First-principles data

formula, space group, system, functional, remark, result, experiment
IrPb, P63/mmc, -, SevenNet-0 (machine-learned potential), -, mean atomic volume 22 Å³/atom, volume 19.21 Å³/atom (diffraction)
kesterite Cu2ZnGeS4, I-4, -, PET-OMAD-S+D3(BJ) (machine-learned potential), -, lowest Γ-point phonon frequency excluding acoustic modes (imaginary reported as negative) 72.85 cm-1, -
TaPt2Cu, I4/mmm, -, PET-OMAD-S (machine-learned potential), -, lowest Γ-point phonon frequency excluding acoustic modes (imaginary reported as negative) 116.4 cm-1, -
BaRaZrSnO6, F-43m, -, LAK, -, CBM effective mass 0.45 m_0, -
Y2CuAu, Fm-3m, -, DFT (PBEsol), without LO-TO splitting, maximum zone-center phonon frequency (no LO-TO splitting) 164 cm-1, -
Ti4N, Pm-3m, on the lattice of Zr4N, r2SCAN meta-GGA, -, magnetization M 0.2 Bohr magnetons per atom, -
In2Al5As4P3, R3m, +1% biaxial strain in the (0001) plane, DFT (PBEsol), -, theoretical band gap E_g 1.0 eV, -
AgZnSn, F-43m, -, r2SCAN meta-GGA, -, lattice parameter a 6.344 angstrom; volumetric mass density 7.595 g/cm³; average nearest-neighbor distance ⟨d_NN⟩ 2.747 angstrom, -
CaMgSbH, P4/nmm, -, LDA (VWN), doubtful: the gap is so narrow that the bands may be inverted, CBM effective mass 0.34 m_0, -
Al6PAs5, C222, "+1.5% biaxial strain in the (001) plane, other dimensions held", DD-r2SCANH, -, theoretical band gap E_g 2.2 eV, -
Zn2Sc2Zr, I4/mmm, -, HSE06 hybrid DFT, -, elastic stiffness constant C33 125.0 GPa; elastic stiffness constant C44 73.19 GPa; Poisson's ratio ν_H in the Hill approximation 0.214; polycrystalline P-wave velocity 5.316 km s⁻¹; S-wave velocity of the polycrystalline material 3.205 km s⁻¹; elastic-constant Debye temperature T_D 387.5 K, -
LuAlSi2, P-3m1, -, DFT-LDA, doubtful: it includes the strain energy of another functional's geometry, ΔE_f -0.4 eV atom⁻¹, -
CsNaOsO4, I-4, -0.5% biaxial strain in the (100) plane, r2SCAN meta-GGA, -, mean atomic volume 23 Å³/atom, -
half-Heusler TiPtGe, F-43m, +1% uniaxial strain along [111], rMS-RPBEl, -, theoretical minimum direct band gap 1.882 eV, -
Na2PbGeBr6, R3, at 3 GPa, DD-PBE0, -, theoretical minimum direct band gap 3.443 eV, -
LaCuGa2, R-3m, -, HSE12s, without LO-TO splitting, maximum zone-center phonon frequency (no LO-TO splitting) 199 cm-1, -